Computed values

[r2SCAN meta-GGA] MnFe6Ga in Fm-3m: net magnetization = 1.3 Bohr magnetons per atom
[r2SCAN meta-GGA] SmPtSb in P63mc: E_form = -1.3 eV/atom
[DFT (PBE)] Cs12Ag2S5 in C2/m: theoretical smallest valence-to-conduction band separation at the same k-point = 1.81 eV
[r2SCAN meta-GGA] Ba4Co2Fe2O11 in R-3m: largest site-resolved magnetic moment = 3.67 μB, μ0M = 0.00 T, energetic preference for ferromagnetism over the lowest-lying alternative ordering = -349 meV per magnetic atom
[r2SCAN meta-GGA] LuHfHO3 in P21: volume per atom = 12 Å³/atom
[r2SCAN meta-GGA] CoCu2Al2 in I4/mmm: calculated density = 6.67 g/cm3, atomisation energy per atom = 4.29 eV/atom, density of states at the Fermi level = 0.229 per eV per atom
[r2SCAN meta-GGA] Li5PbSn in R3m: E_form = -0.4 eV/atom
[r2SCAN meta-GGA] K2Mo2Br5Cl3 in C2: largest site-resolved magnetic moment = 1.80 μB, μ0M = 0.00 T, energetic preference for ferromagnetism over the lowest-lying alternative ordering = -483 meV per magnetic atom
[an independent-particle absorption spectrum (r²SCAN+rVV10, shifted to HSE06's gap)] KAs4O6(N3) in P6/mmm, gap: HSE06, wavelength: 589, thickness: 500: Abbe no. = 26.2
[r2SCAN meta-GGA] Zr5Sn2Si in I4/mcm: volume per atom = 21 Å³/atom
[r2SCAN meta-GGA] CaCo2MnO6 in P-6c2: volume per atom = 11 Å³/atom
[r2SCAN meta-GGA] Na8Se3S in R-3m: volume per atom = 25 Å³/atom
[DFT (PBE)] K2(NH3)H2 in Amm2: net magnetization = 0.0 Bohr magnetons per atom
[r2SCAN meta-GGA] Cs2EuF6 in I4/mmm: volume per atom = 22 Å³/atom
[r²SCAN+U] FeRh3O6 in R3: calculated density = 7.28 g/cm3, decomposition energy (negative if stable) = 23 meV/atom
[r2SCAN meta-GGA] BeSiF6 in R-3: volume per atom = 9 Å³/atom
[r2SCAN meta-GGA] CaAuIn2 in Cmcm: volume per atom = 24 Å³/atom; vs experiment: volume = 23.29 Å³/atom (diffraction)
[DFT (PBE)] Ba2AuBi in Fm-3m: calculated density = 7.67 g/cm3, decomposition energy (negative if stable) = -12 meV/atom, atomisation energy per atom = 3.23 eV/atom
[r2SCAN meta-GGA] KPbVO4 in P-1: net magnetization = 0.0 Bohr magnetons per atom
[r²SCAN+U] LiCo2AlO4 in Pmn21: net magnetization = 0.0 Bohr magnetons per atom
[HSE06 hybrid DFT] Cs2LiAlCl6 in Fm-3m: theoretical band gap = 5.4 eV
[r2SCAN meta-GGA] AsSeS in I212121: volume per atom = 30 Å³/atom
[HSE06 hybrid DFT] Nb2Co2GaSb in R3m: theoretical band gap = 1.3 eV
[r2SCAN meta-GGA] CuPdF4 in C2/m: volume per atom = 13 Å³/atom